Calculated properties

r2SCAN+U predicts that NaCu(SO4)F (C2/c) has a mass density of 3.61 g/cc and a decomposition energy ΔEd (compound minus competing phases) of -10 meV/atom.

the bands' velocities (r2SCAN, with PBEsol's spin-orbit correction) gives Sc3SnN2 (P63/mmc) a ħω_p (r2SCAN, incl. any SOC correction) of 3.63 eV.

HSE06 predicts that BaZnOSe (Cmcm) has a formation energy per atom of -1.9 eV/atom.

DD-RSH-CAM with spin-orbit coupling predicts that Li2CdSnS4 (Pmn21) has a computed band-gap energy of 3.9 eV. When it is measured, the optical gap is 3.26 eV (diffuse-reflectance spectroscopy).

r2SCAN+U with independent particles and r2SCAN+U's gap, at 589 nm gives Ni3(AsO4)2 (Cmce) a refractive-index anisotropy Δn at 589 nm (when below the direct energy gap) of 0.030 and a n at 589 nm (for ħω < direct Eg) of 2.08.

HSE06 predicts that CuHg2BSe4 (I-4) has a computed smallest direct gap of 0.76 eV and a computed band gap in the presence of spin-orbit coupling of 0.66 eV.

r²SCAN predicts that rhombohedral perovskite LaAlO3 has a computed Kane energy EP of the lowest direct interband transition of 0.02 eV.

r²SCAN predicts that the (100) face of Hf2Co (I4/mcm) has a vacuum work function of 3.8 eV.

r2SCAN+rVV10 predicts that the (010) face of Zr3ZnN (Cmcm) has a surface energy per unit area of 2.0 J/m².

r²SCAN predicts that Cu2ZnSiTeS3 (Cm) has a r2SCAN-BTE phonon thermal conductivity at 300 K, maximised over all directions of 6.51 W/(m·K).

HSE06 gives Mg2HgCdSe4 (I-4) a computed smallest direct gap of 2.09 eV.

QSGW with the vertex gives YAlCO (P63mc) a bandgap Eg (QSGW + vertex) of 2.76 eV and a minimum vertical gap Eg,dir at the vertex-corrected QSGW level of 3.66 eV.

HSE06 predicts that Sr2MnHfO6 (I4/m) has a computed smallest direct gap of 3.50 eV and a computed band gap in the presence of spin-orbit coupling of 3.49 eV.

r2SCAN+rVV10 predicts that the (10-2) surface of CsSb2S4 (P-1) has a surface energy per unit area of 0.3 J/m².

r²SCAN gives Ba4Ga2O7 (P21/c) a V/N of 18 Å^3/atom. Experimentally, Ba4Ga2O7 (P21/c) has a volume of 17.47 Å³/atom (diffraction).

evGW0 from r2SCAN predicts that Mg2HgTe3 (Cc) has a minimum direct band gap (evGW0) of 2.57 eV.